{"compound": "CuPt3Mn", "space_group": "Cmcm", "method": "r²SCAN+rVV10", "remark": "not the ground state", "density of states within about 0.2 eV of the Fermi level [states/eV per atom]": 0.708, "spin polarisation near the Fermi level [%]": 16.69, "largest spin moment on one atom [μB]": 4.042}
{"compound": "Cu2AgCl4", "space_group": "P-42m", "system": "Cd_{Cu} center, 1-in-8 replacement", "method": "HSE06", "remark": "doubtful: the cells may be in different spin or electronic states, so their differences needn't come from the stated change", "density of states within about 0.4 eV of the Fermi level [states/eV per atom]": 0.143, "spin polarisation near the Fermi level [%]": -78.04, "largest spin moment on one atom [μB]": 0.583}
{"compound": "ScY2Ge2", "space_group": "P4/mbm", "method": "r2SCAN", "lattice constant a [Å]": 7.331, "lattice constant c [Å]": 4.265, "density [g/cm³]": 5.331, "mean distance to the nearest neighbour [Å]": 2.826, "shortest distance between two atoms [Å]": 2.664}
{"compound": "MoTiBa2O6", "space_group": "I4/mmm", "method": "HSE06", "density of states within about 0.4 eV of the Fermi level [states/eV per atom]": 0.298}
{"compound": "Ni2AgAl3", "space_group": "P3m1", "method": "PBEsol", "bulk modulus [GPa]": 129}
{"compound": "Sn4Ag", "space_group": "P4/nbm", "system": "(101) face, d_slab = 6.6 Å", "method": "r2SCAN", "work function [eV]": 4.2}
{"compound": "CdSn4Se5", "space_group": "I4", "system": "neutral Se vacancy (next to 1 Cd and 5 Sn), 30-atom cell, from the pure elements", "method": "vdW-DF3-opt2", "remark": "doubtful: it includes the strain energy of another functional's geometry", "formation energy [eV]": 1.6}
{"compound": "Ca5Ag4Zn", "space_group": "P4/mmm", "system": "(101) surface, 3.6 Å film", "method": "LDA", "work function [eV]": 3.2}
{"compound": "AlZrSc2Si", "space_group": "P4/mmm", "method": "PBEsol", "volume [Å³/atom]": 23}
{"compound": "TaGaOCl4", "system": "Br substituting for Cl in a sheet, 1 in 16", "method": "LDA", "ionization energy [eV]": 7.2}
{"compound": "Pt3Ba", "space_group": "R-3m", "system": "(11-20) face, d_slab = 4.5 Å", "method": "HSE06", "density of states within about 0.2 eV of the Fermi level [states/eV per atom]": 0.404}
{"compound": "Y2ScGa6", "space_group": "P6/mmm", "system": "(10-10) surface, 6.3 Å film", "method": "HSE06", "work function [eV]": 4.4}
{"compound": "Cu2AuPd5", "space_group": "I4/mmm", "system": "Va_{Au}^{0} center, supercell of 32 atoms", "method": "vdW-DF2", "density of states within about 0.4 eV of the Fermi level [states/eV per atom]": 0.875}
{"compound": "Hf4SiN2", "space_group": "Cmcm", "system": "Va_{Si}^{0} center, supercell of 42 atoms", "method": "r2SCAN", "mean outward shift of the defect site's first shell of neighbours [Å]": -0.079, "largest shift of a host atom [Å]": 0.166}
{"compound": "Sc3Ru2Pt", "space_group": "P-3m1", "system": "Ag substituting for Pt, 1 in 6", "method": "r2SCAN", "density of states within about 0.4 eV of the Fermi level [states/eV per atom]": 0.379}
{"compound": "V2Pt9Zn", "space_group": "P4/mmm", "system": "neutral Pt vacancy (site 3 of 4), 48-atom cell", "method": "N12", "density of states within about 0.4 eV of the Fermi level [states/eV per atom]": 0.919, "spin polarisation near the Fermi level [%]": 34.54, "net spin moment of the cell [μB]": 4.689, "largest spin moment on one atom [μB]": 0.822}
{"compound": "CoMoV2", "space_group": "Fm-3m", "method": "r2SCAN", "density of states within about 0.4 eV of the Fermi level [states/eV per atom]": 0.771, "spin polarisation near the Fermi level [%]": 42.79, "largest spin moment on one atom [μB]": 1.360}
{"compound": "Ni2LiSi", "system": "(110)-cut slab, thickness ~10 Å, Mg replacing the outermost Li atoms", "method": "r2SCAN", "calculated band gap [eV]": 0.0}
{"compound": "Ta2ZrBa3O9", "space_group": "P4/mmm", "system": "Va_{O}^{0} center (site 3 of 4), 30-atom host supercell, chemical potentials taken from the elemental phases", "method": "PBEsol", "formation energy [eV]": 6.7}
{"compound": "VTiO4", "space_group": "Imm2", "system": "(010) face, d_slab = 5.6 Å", "method": "HSE06", "calculated band gap [eV]": 1.8}
{"compound": "rocksalt indium monoarsenide", "system": "Si_{As} center, with 6.25% silicon", "method": "TASK", "density of states within about 0.4 eV of the Fermi level [states/eV per atom]": 0.483}
{"compound": "PtHfSe3Te", "space_group": "C2/m", "system": "freestanding sheet, 1L", "method": "MS-B86bl", "calculated band gap [eV]": 0.0}
{"compound": "SrPt2Zn3", "space_group": "P6/mmm", "method": "BEEF-vdW", "density of states within about 0.4 eV of the Fermi level [states/eV per atom]": 0.378}
{"compound": "AuAl", "space_group": "P63/mcm", "system": "(0001) surface, 7.1 Å film", "method": "vdW-DF2", "remark": "doubtful: it includes the strain energy of another functional's geometry", "surface energy [J/m2]": 0.5}
{"compound": "tungsten diphosphide", "space_group": "C2/m", "system": "(010) face, d_slab = 4.7 Å", "method": "HSE06", "calculated band gap [eV]": 0.0, "experimental value": "bulk WP2 (Cmc21): band gap = 0 eV (a metal, no gap)"}
{"compound": "CsSnS3", "space_group": "P-1", "system": "(110) surface, 7.2 Å film", "method": "HISS", "electron affinity [eV]": 2.5}
{"compound": "Po", "space_group": "R-3m", "system": "(0001) surface, 12.6 Å film", "method": "r2SCAN", "work function [eV]": 4.6}
{"compound": "Ta2ZrN", "space_group": "P4/nmm", "system": "(100) face, d_slab = 9.9 Å", "method": "r2SCAN", "density of states within about 0.2 eV of the Fermi level [states/eV per atom]": 0.658}
{"compound": "Ag2MgBa3", "space_group": "P4/mmm", "system": "Cu_{Ag} center, 1-in-8 replacement", "method": "r2SCAN", "lattice constant a [Å]": 4.106, "lattice constant c [Å]": 12.87, "mean distance from the doped site to its 8 nearest neighbours [Å]": 3.489, "change in volume per atom [%]": -0.891}
{"compound": "PtSc6Te2", "space_group": "P31m", "system": "Pt_{Sc}^{0} center (11-fold site), 27-atom host supercell, chemical potentials taken from the elemental phases", "method": "r2SCAN", "formation energy [eV]": -0.2}
{"compound": "Al5NiRh2Ru2", "system": "(110)-cut slab, thickness ~8 Å, Pt replacing the outermost Ru atoms", "method": "optB86b-vdW", "calculated band gap [eV]": 0.0}
{"compound": "In3Pd13", "space_group": "Amm2", "system": "Va_{Pd}^{0} center (site 2 of 7), supercell of 32 atoms", "method": "r²SCAN+D3(BJ)-ATM", "density of states within about 0.4 eV of the Fermi level [states/eV per atom]": 0.764}